PbSiSb₂ [#160] (at 2 GPa) was studied in rev-vdW-DF2, where its lattice parameter a equals 3.716 angstrom, its length of lattice vector c equals 29.27 angstrom, its calculated density equals 6.813 g/cc, its average nearest-neighbour interatomic distance equals 2.699 angstrom, its minimum distance from Pb to its nearest neighbors equals 3.130 angstrom and its maximum first-shell bond length around lead equals 3.435 angstrom.

WMo₃S₈ [#25] was studied in optB88-vdW, where its direction-averaged hole mass m_h (harmonic mean) equals 0.684 m0.

NiAu₂O₄ [#88] was studied in PBE (remark: doubtful), where its DOS within ~0.4 eV of E_F equals 0.418 states/eV per atom.

NbMoAs2 [P-6m2] (+2.4% shear strain between [1-100] and [11-20]) was studied in PBEsol, where its average nearest-neighbour interatomic distance equals 2.585 angstrom, its minimum distance from As to its nearest neighbors equals 2.557 angstrom and its maximum first-shell bond length around arsenic equals 2.695 angstrom.

Within LDA, Al₂InGaO₆ [#164] (uniaxial [0001] strain of +2.25%, laterally clamped) (remark: doubtful) is found to have a direction-averaged hole mass m_h (harmonic mean) of 1.520 m0 and an elastic strain energy of 5.248 meV per atom.

HfVSe₄ [#166] was studied in PBE, where its volume per atom equals 21.8 Å^3/atom.

Within SevenNet-0 (machine-learned potential), tetragonal LaOF is found to have a volume per atom of 16.4 Å^3/atom. When it is measured, the volume is 16.32 Å³/atom (diffraction).

KScTi₂O₆ [#121] was studied in SevenNet-0 (machine-learned potential), where its ΔE_f equals -2.91 eV/atom.

Zr₂HfCN₂ [#139] was studied in PBE, where its volume per atom equals 12.3 Å^3/atom.

Within PBE+D3(BJ), a sheet of Zn2SnBr6 is found to have a calculated direct gap E_g,dir of 2.905 eV.

Within PBE, Pb4Sn3Te7 [C2/m] is found to have a calculated band gap E_g of 0.37 eV.

Ta₂W₃ [#12] was studied in PET-OMat-S (machine-learned potential), where its bulk modulus equals 248 GPa.

NbO₂ [#141] ((001)-plane biaxial strain: +3%) was studied in PBEsol, where its volume per atom equals 12.2 Å^3/atom. As measured, unstrained NbO2 (I41/a) has a volume of 11.68 Å³/atom (diffraction).

Within HSE06@PBE, SnSi₃O₈ [#71] ((001)-plane biaxial strain: -3%) is found to have a calculated direct gap E_g,dir of 6.038 eV.

Within PBE+D3(BJ), RbBiO2 [R-3m] is found to have a θ_D^el of 287.1 K.

Within GFN1-xTB (tight binding), Ti3SiO8 [P2/m] (-3.6% biaxial strain in the (001) plane) is found to have a volume per atom of 8.6 Å^3/atom.